CeCu2Si2 (space group I4/mmm), at 12 GPa
functional: r2SCAN
cell length a: 3.955 Å
unit cell dimension c: 9.505 Å
mass density: 7.223 g cm⁻³
average distance from each atom to its closest neighbor: 2.454 Å
shortest Cu nearest-neighbour distance: 2.328 Å
first-shell Cu bond distance (max.): 2.328 Å
measured: CeCu2Si2 (ThCr2Si2 type, I4/mmm) at ambient pressure: a = 4.094, c = 9.93 Å (298 K)

ZnSnSe2 (space group P3m1), P = 4 GPa
functional: r²SCAN+D3(BJ)
cell length a: 3.916 Å
unit cell dimension c: 14.91 Å
mass density: 5.735 g cm⁻³
average distance from each atom to its closest neighbor: 2.513 Å
shortest Se nearest-neighbour distance: 2.324 Å
first-shell Se bond distance (max.): 2.700 Å

gallium ferrite (space group P63/mmc), ferromagnetic alignment
functional: PBEsol
cell length a: 3.190 Å
unit cell dimension c: 11.87 Å
mass density: 5.509 g cm⁻³
average distance from each atom to its closest neighbor: 1.950 Å
measured: FeGaO3 (Pna21): density = 5330 kg/m³

LuLaMgO4 (space group Aem2), P = 2 GPa
functional: r2SCAN
cell length a: 5.542 Å
lattice parameter b: 5.384 Å
unit cell dimension c: 11.86 Å
mass density: 7.547 g cm⁻³
average distance from each atom to its closest neighbor: 2.068 Å
shortest Mg nearest-neighbour distance: 1.950 Å

Al2CuInO4 (space group P-6m2), under uniaxial strain of -0.75% in the [11-20] direction
functional: PBEsol
cell length a: 2.879 Å
unit cell dimension c: 12.09 Å
mass density: 5.698 g cm⁻³
average distance from each atom to its closest neighbor: 1.935 Å
shortest Al nearest-neighbour distance: 1.913 Å
first-shell Al bond distance (max.): 1.928 Å

C7H5Br2NO2 (space group P-1), P = 2 GPa
functional: r²SCAN+D3(BJ)
cell length a: 4.058 Å
lattice parameter b: 8.497 Å
unit cell dimension c: 11.32 Å
mass density: 2.676 g cm⁻³
average distance from each atom to its closest neighbor: 1.236 Å
shortest O nearest-neighbour distance: 0.979 Å
measured: C7H5Br2NO2 (P-1): a = 4.259, b = 8.674, c = 12.083 Å (single crystal, 293 K, single-crystal X-ray diffraction, on the paper's own axes)

Ga6AsP5 (space group C222), under uniaxial strain of -1.6% in the [010] direction
functional: r2SCAN
cell length a: 5.512 Å
lattice parameter b: 16.18 Å
unit cell dimension c: 5.512 Å
mass density: 4.378 g cm⁻³
average distance from each atom to its closest neighbor: 2.362 Å
shortest Ga nearest-neighbour distance: 2.355 Å

Ag3Ir2Sc3 (space group P-62m)
functional: r2SCAN
cell length a: 7.299 Å
unit cell dimension c: 3.183 Å
mass density: 9.530 g cm⁻³
average distance from each atom to its closest neighbor: 2.755 Å